Relaxed structures from a DFT study of interstitial Ru in CdSe (P63mc)

They can include metastable forms and reference structures, such as a clean host or a free molecule. Learned potentials proposed many of the starting structures, and made any amorphous part.

A periodic cell (24 Cd, 1 Ru and 24 Se atoms, charge +2), relaxed in DD-RSH-CAM:
49
Lattice="8.6326 0 -7.0431 -4.3163 7.476 -7.0431 4.3163 7.476 7.0431" pbc="T T T"
Ru 4.322 7.478 -13.231
Se 4.393 4.884 -7.837
Se 2.024 8.684 -7.843
Se 6.511 8.849 -7.835
Cd 2.272 6.201 -7.007
Cd 6.417 6.351 -7.012
Cd 4.225 9.858 -7.012
Cd 4.417 2.368 -6.923
Cd -0.148 9.938 -6.917
Cd 8.683 10.119 -6.922
Se 8.62 2.156 -4.563
Se -2.429 6.423 -4.566
Se 6.782 13.855 -4.581
Se 6.439 6.163 -4.39
Se 2.112 6.31 -4.386
Se 4.414 9.976 -4.39
Se 4.228 2.482 -4.296
Se 8.711 9.902 -4.295
Se 0.05 10.064 -4.293
Cd 8.608 4.856 -3.691
Cd -0.088 5.065 -3.685
Cd 4.437 12.503 -3.69
Cd 4.234 4.996 -3.492
Cd 6.533 8.653 -3.491
Cd 2.223 8.803 -3.478
Cd 2.058 1.264 -3.409
Cd 6.364 1.282 -3.406
Cd 10.848 8.616 -3.416
Cd -2.049 8.806 -3.397
Cd 8.66 12.35 -3.399
Cd 0.078 12.555 -3.421
Se 8.409 4.804 -1.03
Se -0.052 5.246 -1.024
Se 4.559 12.356 -1.03
Se 4.193 4.926 -0.848
Se 6.579 8.646 -0.847
Se 2.165 8.841 -0.837
Se 1.939 1.155 -0.7
Se 10.977 8.57 -0.703
Se 0.024 12.697 -0.709
Cd -0.048 2.886 -0.099
Cd 10.459 5.984 -0.113
Cd 2.52 13.546 -0.103
Cd 6.351 6.165 -0.003
Cd 2.154 6.351 0.004
Cd 4.425 9.89 0.002
Se 2.16 6.15 2.661
Se 6.547 6.275 2.656
Se 4.263 10.007 2.661

A periodic cell (24 Cd, 1 Ru and 24 Se atoms, net moment 2 μB), relaxed in DD-RSH-CAM:
49
Lattice="8.6326 0 -7.0431 -4.3163 7.476 -7.0431 4.3163 7.476 7.0431" pbc="T T T"
Ru 4.396 7.517 -11.749
Cd 4.362 5.048 -10.429
Cd 2.203 8.714 -10.437
Cd 6.472 8.724 -10.395
Se 4.301 4.968 -7.817
Se 2.135 8.715 -7.822
Se 6.489 8.719 -7.789
Cd 4.341 2.453 -7.008
Cd 2.132 6.218 -6.973
Cd 6.462 6.209 -6.966
Cd -0.057 9.941 -7.005
Cd 4.305 9.946 -6.974
Cd 8.648 10.012 -6.983
Se 8.636 2.605 -4.456
Se -2.039 6.193 -4.485
Se 6.43 13.677 -4.461
Se 4.393 2.482 -4.369
Se -0.045 9.934 -4.366
Se 2.184 6.23 -4.336
Se 6.476 6.267 -4.331
Se 4.308 9.965 -4.337
Se 8.644 10.054 -4.348
Cd 0.067 4.934 -3.462
Cd 4.34 4.963 -3.486
Cd 8.65 5.07 -3.46
Cd 2.132 8.734 -3.489
Cd 6.509 8.771 -3.492
Cd 4.292 12.455 -3.484
Se 2.161 1.25 -0.961
Se 10.765 8.705 -0.941
Se -0.013 12.437 -0.947
Se 4.308 12.471 -0.86
Se 8.629 4.948 -0.842
Se -0.043 4.95 -0.843
Se 4.294 4.957 -0.843
Se 2.132 8.717 -0.845
Se 6.481 8.717 -0.848
Cd 10.807 6.225 -0.055
Cd 2.11 13.725 -0.077
Cd -0.014 2.417 -0.047
Cd 2.121 6.207 -0.022
Cd 6.464 6.211 -0.025
Cd 4.306 9.967 -0.035
Se 6.482 6.218 2.621
Se 2.159 6.253 2.624
Se 4.347 9.967 2.613
Cd 6.519 8.723 3.441
Cd 4.314 4.974 3.451
Cd 2.17 8.753 3.46

A periodic cell (24 Cd, 1 Ru and 24 Se atoms, charge -2), relaxed in DD-RSH-CAM with forces of up to 0.12 eV/Å left:
49
Lattice="8.6326 0 -7.0431 -4.3163 7.476 -7.0431 4.3163 7.476 7.0431" pbc="T T T"
Ru 4.867 7.788 -11.866
Cd 4.192 5.424 -10.653
Cd 2.424 8.342 -10.652
Se 4.218 4.995 -7.971
Se 2.174 8.662 -7.969
Se 6.488 8.727 -7.736
Cd 6.435 6.147 -7.131
Cd 2.012 6.167 -7.091
Cd 4.25 10.077 -7.136
Cd 8.655 10.008 -6.959
Cd 8.67 2.15 -6.924
Cd -2.471 6.431 -6.92
Cd 7.263 14.135 -6.497
Se 4.574 2.434 -4.491
Se 6.394 6.341 -4.451
Se 0.18 10.074 -4.501
Se 2.085 6.045 -4.414
Se 4.215 9.877 -4.438
Se 8.69 10.206 -4.345
Se 5.969 13.388 -4.305
Se 8.825 2.612 -4.229
Se -1.859 6.449 -4.235
Cd 4.33 4.908 -3.6
Cd 2.135 8.536 -3.581
Cd 6.52 8.884 -3.609
Cd -0.03 4.697 -3.457
Cd 8.454 5.135 -3.391
Cd -1.832 8.994 -3.268
Cd 3.838 12.258 -3.348
Se 2.24 1.292 -1.125
Se 10.729 8.688 -1.008
Se -0.068 12.381 -1.027
Se 4.321 4.974 -0.948
Se 2.073 8.631 -0.928
Se 6.437 8.726 -0.947
Se -0.075 4.743 -0.825
Se 8.814 5.097 -0.824
Se 4.034 12.473 -0.737
Cd 4.33 2.449 -0.103
Cd 2.069 6.107 -0.119
Cd 6.556 6.172 -0.122
Cd 4.238 9.928 -0.098
Cd 8.635 9.966 -0.085
Se 1.973 6.244 2.52
Se 6.307 6.235 2.519
Se 4.363 9.798 2.539
Cd 6.685 8.715 3.307
Cd 4.132 5.083 3.417
Cd 2.116 8.711 3.429

A periodic cell (24 Cd, 1 Ru and 24 Se atoms, charge -1, net moment 1 μB), relaxed in DD-RSH-CAM with forces of up to 0.10 eV/Å left:
49
Lattice="8.6326 0 -7.0431 -4.3163 7.476 -7.0431 4.3163 7.476 7.0431" pbc="T T T"
Ru 4.824 7.715 -11.73
Cd 2.409 8.434 -10.619
Cd 4.166 5.293 -10.502
Se 2.16 8.677 -7.959
Se 4.245 4.98 -7.869
Se 6.536 8.782 -7.836
Cd 2.04 6.201 -7.068
Cd 6.418 6.255 -7.099
Cd 4.287 9.933 -7.054
Cd 4.365 2.473 -7.044
Cd -2.408 6.447 -6.989
Cd 6.47 13.671 -7.049
Cd 8.666 10.018 -6.904
Se 8.72 2.626 -4.509
Se 0.188 10.036 -4.463
Se 6.134 13.47 -4.463
Se 4.533 2.419 -4.417
Se -2.05 6.065 -4.412
Se 2.169 6.138 -4.41
Se 6.434 6.311 -4.436
Se 4.29 9.873 -4.4
Se 8.655 10.137 -4.29
Cd 4.367 4.905 -3.586
Cd 10.768 8.762 -3.555
Cd 0.095 4.832 -3.475
Cd 8.528 5.055 -3.5
Cd 2.185 8.601 -3.495
Cd 6.536 8.797 -3.523
Cd -1.843 8.825 -3.419
Cd 4.042 12.31 -3.438
Se 2.224 1.325 -1.073
Se -0.06 4.959 -0.874
Se 4.281 4.993 -0.931
Se 8.582 4.954 -0.896
Se 2.122 8.71 -0.856
Se 10.798 8.671 -0.924
Se 6.467 8.756 -0.869
Se -0.05 12.432 -0.944
Se 4.121 12.519 -0.828
Cd 0.049 2.409 -0.071
Cd 4.345 2.49 -0.062
Cd 6.439 6.238 -0.057
Cd 2.111 6.199 -0.032
Cd 4.28 10.019 -0.044
Se 6.371 6.221 2.575
Se 2.061 6.262 2.611
Se 4.36 9.882 2.595
Cd 6.624 8.72 3.342
Cd 4.207 5.029 3.473

A periodic cell (24 Cd, 1 Ru and 24 Se atoms, charge +1, net moment 1 μB), relaxed in DD-RSH-CAM:
49
Lattice="8.6326 0 -7.0431 -4.3163 7.476 -7.0431 4.3163 7.476 7.0431" pbc="T T T"
Ru 4.316 7.497 -13.233
Cd 4.349 4.904 -10.458
Cd 6.506 8.798 -10.483
Se 2.094 8.687 -7.869
Se 6.46 8.746 -7.862
Se 4.349 4.874 -7.839
Cd 6.362 13.472 -7.151
Cd 8.606 2.817 -7.054
Cd 2.228 6.199 -7.007
Cd 6.408 6.268 -6.98
Cd -0.117 9.873 -7.006
Cd 4.257 9.909 -6.999
Cd 8.668 9.912 -6.968
Se -2.353 6.366 -4.519
Se 6.701 13.827 -4.479
Se 8.636 2.504 -4.399
Se 2.135 6.283 -4.379
Se 0.027 9.959 -4.38
Se 4.384 10.023 -4.372
Se 4.266 2.485 -4.302
Se 6.432 6.23 -4.349
Se 8.701 9.919 -4.325
Cd -0.107 5.104 -3.658
Cd 4.443 12.563 -3.659
Cd 0.041 12.453 -3.56
Cd 2.069 1.285 -3.452
Cd 4.258 4.994 -3.478
Cd 8.622 5.01 -3.535
Cd 6.512 8.718 -3.487
Cd 2.219 8.784 -3.507
Cd 6.457 1.325 -3.444
Se -0.051 5.182 -0.984
Se 4.465 12.407 -0.988
Se 8.496 4.908 -0.889
Se 2.202 8.746 -0.865
Se 0.012 12.376 -0.903
Se 1.973 1.169 -0.771
Se 4.247 4.904 -0.834
Se 6.541 8.678 -0.843
Se 10.934 8.624 -0.738
Cd 2.299 13.505 -0.159
Cd 6.372 6.202 0.03
Cd 2.159 6.271 0.007
Cd 4.39 9.937 -0.008
Cd 8.715 9.843 0.108
Se 4.285 10.05 2.647
Se 2.171 6.229 2.667
Se 6.511 6.276 2.677
Cd 2.234 8.687 3.618

A periodic cell (24 Cd, 1 Ru and 24 Se atoms, charge +1, net moment 3 μB), relaxed in DD-RSH-CAM:
49
Lattice="8.6326 0 -7.0431 -4.3163 7.476 -7.0431 4.3163 7.476 7.0431" pbc="T T T"
Ru 4.319 7.49 -13.086
Se 4.343 4.931 -7.891
Se 2.12 8.691 -7.903
Se 6.467 8.753 -7.903
Cd 2.219 6.215 -7.022
Cd 6.419 6.276 -7.01
Cd -0.026 9.938 -7.005
Cd 4.279 9.908 -7.021
Cd 8.633 9.966 -7.003
Se 8.643 2.422 -4.46
Se 6.46 6.224 -4.382
Se -2.214 6.273 -4.446
Se 2.18 6.271 -4.391
Se 8.656 9.931 -4.363
Se 0.039 9.992 -4.363
Se 4.358 9.977 -4.391
Se 6.564 13.739 -4.442
Se 4.296 2.504 -4.349
Cd 0.01 5.041 -3.579
Cd 8.625 4.972 -3.577
Cd 4.353 12.481 -3.586
Cd 2.138 1.272 -3.471
Cd 6.443 1.275 -3.488
Cd 4.305 4.997 -3.48
Cd 6.491 8.711 -3.487
Cd 10.813 8.709 -3.464
Cd -2.097 8.756 -3.487
Cd 2.202 8.755 -3.492
Cd 8.657 12.39 -3.471
Cd 0.026 12.47 -3.475
Se 8.489 4.896 -0.929
Se -0.019 5.153 -0.93
Se 2.163 8.752 -0.851
Se 4.444 12.39 -0.934
Se 2.102 1.223 -0.806
Se 4.265 4.952 -0.841
Se 6.485 8.687 -0.846
Se 10.818 8.685 -0.799
Se -0.007 12.491 -0.805
Cd -0.02 2.731 -0.109
Cd 10.595 6.094 -0.089
Cd 2.34 13.586 -0.099
Cd 6.397 6.211 0.04
Cd 2.176 6.276 0.045
Cd 4.339 9.925 0.036
Cd 8.63 9.919 0.059
Se 2.173 6.219 2.688
Se 6.49 6.258 2.684
Se 4.304 9.999 2.684

A periodic cell (24 Cd and 24 Se atoms), relaxed in DD-RSH-CAM:
48
Lattice="8.6326 0 -7.0431 -4.3163 7.476 -7.0431 4.3163 7.476 7.0431" pbc="T T T"
Cd 4.321 5.012 -10.552
Cd 2.186 8.705 -10.556
Se 4.309 4.99 -7.907
Se 2.152 8.708 -7.912
Se 6.482 8.74 -7.901
Cd 4.331 2.493 -7.047
Cd 8.638 2.481 -7.03
Cd -2.182 6.241 -7.024
Cd 2.128 6.211 -7.041
Cd 6.46 6.246 -7.033
Cd 0.008 9.969 -7.039
Cd 4.305 9.958 -7.029
Cd 8.642 9.976 -7.01
Cd 6.447 13.693 -7.016
Se 4.353 2.501 -4.4
Se 8.645 2.489 -4.385
Se -2.148 6.241 -4.385
Se 2.154 6.222 -4.392
Se 6.48 6.251 -4.386
Se 0.023 9.981 -4.387
Se 4.324 9.954 -4.385
Se 8.665 9.982 -4.369
Se 6.453 13.692 -4.374
Cd 2.204 1.254 -3.532
Cd 0.003 4.966 -3.507
Cd 4.329 4.991 -3.529
Cd 8.623 4.985 -3.508
Cd -2.127 8.737 -3.507
Cd 2.168 8.703 -3.507
Cd 6.506 8.747 -3.506
Cd 4.283 12.443 -3.508
Se 2.166 1.245 -0.873
Se -0.024 4.975 -0.861
Se 4.298 4.984 -0.879
Se 8.611 4.975 -0.862
Se 2.148 8.711 -0.864
Se 6.478 8.724 -0.863
Se 10.798 8.707 -0.86
Se 4.287 12.448 -0.861
Se -0.018 12.461 -0.854
Cd 2.136 6.215 0.005
Cd 6.45 6.228 -0.001
Cd 4.309 9.957 0.006
Se 2.152 6.228 2.656
Se 6.462 6.234 2.651
Se 4.337 9.958 2.653
Cd 4.303 4.996 3.543
Cd 2.188 8.717 3.537
